Benchmark for Pt7Zn12 (Pbam)

Volume
- calculated, DFT (r2SCAN): 14.63 Å³/atom
- experiment: 14.51 Å³/atom (diffraction)